* MgIn3 (Pm-3m, #221): DFT-r2SCAN ρ_calc 6.328 g/cm^3, mean distance to the closest neighbouring atom 3.246 Å, unit-cell edge length a 4.591 Å, ⟨dNN⟩ (Mg site, 12-fold coordination) 3.246 Å [measured: a = 4.6 Å (L1_2 (AuCu3 type))]
* ZrTiN2 (P2/m, #10), under uniaxial strain of +2.4% in the [001] direction, other dimensions fixed: MACE-MPA-0 (machine-learned potential) E(ε) − E(0) 7.552 meV/atom, σ (uniaxial, tension positive) 9.059 GPa
* cuprite (Cu2O), +1.2% (111) biaxial strain: optB88-vdW cell volume per atom 13 A^3/atom [measured: unstrained Cu2O (Pn-3m): volume = 12.97 Å³/atom (diffraction)]
* K2SnF6 (P-3m1, #164): DFT-PBE calculated minimum direct band gap 5.125 eV
* WMoS3Se (Cm), -3% biaxial strain in the (100) plane: DFT (LDA) calculated minimum direct band gap 1.195 eV
* ZrTi3S8 (Cmmm, #65): GFN1-xTB (tight binding) (remark: doubtful: it relaxed to a cell whose proportions differ from the given one's by over 8%) CBM effective mass 3.73 m₀
* SnO (Pmn21, #31), -2.4% (010) biaxial strain: rVV10 E(ε) − E(0) 5.360 meV/atom, average in-plane stress (σxx + σyy)/2 (tensile > 0) -1.921 GPa
* HgCd3S3Se (P3m1, #156): Stillinger-Weber (force field) (remark: without LO-TO splitting) highest Γ-point phonon frequency 368 cm^-1
* ZrTaC2 (P4/mmm, #123): DFT-r2SCAN cell volume per atom 12 A^3/atom
* NaGaTe2 (I4/mcm, #140), at the lattice parameters of NaInTe2: DFT-PBE (remark: doubtful: the gap is so narrow that the bands may be inverted) hole effective mass (harmonic mean over directions) 0.492 m₀
* MgCd2Zn2S5 (R3m, #160), at 6 GPa: DFT-PBE (remark: without LO-TO splitting) highest Γ-point phonon frequency 416 cm^-1
* t-ZrO2: DFT-PBEsol CBM effective mass 0.76 m₀
* MnCoPd3Ni3 (P-4m2), +1% biaxial strain in the (001) plane, other dimensions held: DFT-PBEsol mean distance to the closest neighbouring atom 2.596 Å, shortest Ni–neighbor distance in the first coordination shell 2.584 Å, largest Ni–ligand distance in the first coordination shell 2.631 Å
* Al2PAs (Ima2, #46): revPBE (remark: doubtful: it includes the strain energy of another functional's geometry) E_f -0.5 eV/atom
* Cd5Ge3H (I4/mcm, #140): PET-OMAD-S (machine-learned potential) cell volume per atom 19 A^3/atom
* In2AlAsSb2 (P3m1, #156): DFT-r2SCAN (remark: doubtful: it includes the strain energy of another functional's geometry) E_f -0.3 eV/atom